Within LAK, zinc-blende CdTe (F-43m) is found to have a VRH Poisson's ratio of 0.317, a longitudinal wave velocity of the polycrystalline aggregate of 3.239 km/s, a v$_t$ (polycrystal) of 1.676 km/s and a Debye temperature Θ$_D$ from the average sound velocity of 167.0 K. Measurements on it find a Poisson's ratio of 0.4, a longitudinal speed of sound of 3.08 km/s, a transverse speed of sound of 1.7 km/s (zincblende, 300 K) and a Debye temperature of 158 K (from elastic constants, from measured elastic constants).
cubic perovskite CsF$_3$Hg was studied in DFT (PBEsol), where its VRH Poisson's ratio equals 0.359, its longitudinal wave velocity of the polycrystalline aggregate equals 3.455 km/s, its v$_t$ (polycrystal) equals 1.618 km/s and its Debye temperature Θ$_D$ from the average sound velocity equals 202.4 K.
cubic PdSnTi (#216) (at the lattice parameters of HfPdSn) was studied in DFT (PBEsol), where its VRH Poisson's ratio equals 0.292, its longitudinal wave velocity of the polycrystalline aggregate equals 4.590 km/s, its v$_t$ (polycrystal) equals 2.489 km/s and its Debye temperature Θ$_D$ from the average sound velocity equals 301.6 K.
Within DFT (PBEsol), rock-salt magnesium selenide is found to have a VRH Poisson's ratio of 0.222, a longitudinal wave velocity of the polycrystalline aggregate of 5.428 km/s, a v$_t$ (polycrystal) of 3.245 km/s and a Debye temperature Θ$_D$ from the average sound velocity of 392.5 K.
cubic perovskite strontium stannate was studied in DFT (PBE), where its VRH Poisson's ratio equals 0.244, its longitudinal wave velocity of the polycrystalline aggregate equals 6.526 km/s, its v$_t$ (polycrystal) equals 3.800 km/s and its Debye temperature Θ$_D$ from the average sound velocity equals 521.9 K.
Cu3Ni (Pm-3m) was studied in DFT (PBEsol), where its VRH Poisson's ratio equals 0.351, its longitudinal wave velocity of the polycrystalline aggregate equals 5.282 km/s, its v$_t$ (polycrystal) equals 2.529 km/s and its Debye temperature Θ$_D$ from the average sound velocity equals 380.1 K.
Within DFT (PBEsol), zinc-blende ZnS is found to have a VRH Poisson's ratio of 0.307, a longitudinal wave velocity of the polycrystalline aggregate of 5.463 km/s, a v$_t$ (polycrystal) of 2.884 km/s and a Debye temperature Θ$_D$ from the average sound velocity of 358.2 K. In experiments on ZnS (F-43m), the Poisson's ratio is 0.31 (sphalerite), the longitudinal speed of sound is 5.51 km/s (β), the transverse speed of sound is 2.56 km/s (sphalerite, mean value for mineral) and the Debye temperature is 340 K (β (cubic), single crystal).
Within DFT (PBEsol), diamond-cubic Ge (Fd-3m) is found to have a VRH Poisson's ratio of 0.212, a H$_V$ (empirical estimate) of 7.249 GPa, a longitudinal wave velocity of the polycrystalline aggregate of 4.986 km/s, a v$_t$ (polycrystal) of 3.015 km/s and a Debye temperature Θ$_D$ from the average sound velocity of 349.7 K. Experimentally, it has a Poisson's ratio of 0.28, a Knoop hardness of 750 kgf/mm² (25 g load, orientation-dependent), a longitudinal speed of sound of 5.41 km/s, a transverse speed of sound of 3.2 km/s (cubic) and a Debye temperature of 375 K (0 K, from elastic constants).
Within MACE-MPA-0 (machine-learned potential), rock-salt HgTe (Fm-3m) (started as rocksalt) is found to have a VRH Poisson's ratio of 0.360, a longitudinal wave velocity of the polycrystalline aggregate of 2.623 km/s, a v$_t$ (polycrystal) of 1.228 km/s and a Debye temperature Θ$_D$ from the average sound velocity of 133.2 K. Measurements on HgTe (F-43m) find a Poisson's ratio of 0.344 (isotropic average of measured elastic constants), a longitudinal speed of sound of 2.76 km/s (298 K) and a Debye temperature of 147.5 K.
cubic BaCl$_3$Li (#221) was studied in PBE+D3, where its VRH Poisson's ratio equals 0.252, its longitudinal wave velocity of the polycrystalline aggregate equals 4.139 km/s, its v$_t$ (polycrystal) equals 2.383 km/s and its Debye temperature Θ$_D$ from the average sound velocity equals 276.4 K.
fcc vanadium dihydride was studied in PW91, where its VRH Poisson's ratio equals 0.279, its longitudinal wave velocity of the polycrystalline aggregate equals 8.053 km/s, its v$_t$ (polycrystal) equals 4.461 km/s and its Debye temperature Θ$_D$ from the average sound velocity equals 805.1 K.
germanane (germanium monohydride) (#164) (at the lattice parameters of SiH) was studied in rev-vdW-DF2 (remark: doubtful: two programs disagree under rev-vdW-DF2), where its VRH Poisson's ratio equals 0.231.
Within DFT (PBEsol), cubic GeO$_3$Sn (#221) is found to have a VRH Poisson's ratio of 0.302, a longitudinal wave velocity of the polycrystalline aggregate of 6.658 km/s, a v$_t$ (polycrystal) of 3.544 km/s and a Debye temperature Θ$_D$ from the average sound velocity of 504.1 K.
cubic perovskite CsCaCl3 (Pm-3m) was studied in DFT (PBE), where its VRH Poisson's ratio equals 0.265, its longitudinal wave velocity of the polycrystalline aggregate equals 3.841 km/s, its v$_t$ (polycrystal) equals 2.174 km/s and its Debye temperature Θ$_D$ from the average sound velocity equals 225.3 K.
sodium chloride (NaCl) (at the lattice parameters of AgCl) was studied in DFT (PBEsol), where its VRH Poisson's ratio equals 0.289, its longitudinal wave velocity of the polycrystalline aggregate equals 5.136 km/s, its v$_t$ (polycrystal) equals 2.796 km/s and its Debye temperature Θ$_D$ from the average sound velocity equals 340.8 K. Measurements on unstrained NaCl (Fm-3m) find a Debye temperature of 321 K (from elastic constants). Measurements on unstrained NaCl (NaCl structure, Fm-3m) find a longitudinal speed of sound of 4.528 km/s (polycrystal, derived from elastic constants and density, VRH average). Measurements on unstrained NaCl (halite, Fm-3m) find a transverse speed of sound of 2.59 km/s. Measurements on unstrained NaCl (rocksalt, Fm-3m) find a Poisson's ratio of 0.26.
Within PBEsol+D3(BJ), cubic Laves phase Al$_2$Lu is found to have a VRH Poisson's ratio of 0.191, a longitudinal wave velocity of the polycrystalline aggregate of 5.285 km/s, a v$_t$ (polycrystal) of 3.266 km/s and a Debye temperature Θ$_D$ from the average sound velocity of 408.2 K. In the lab, it shows a Debye temperature of 384 K (calorimetric, low-temperature heat capacity).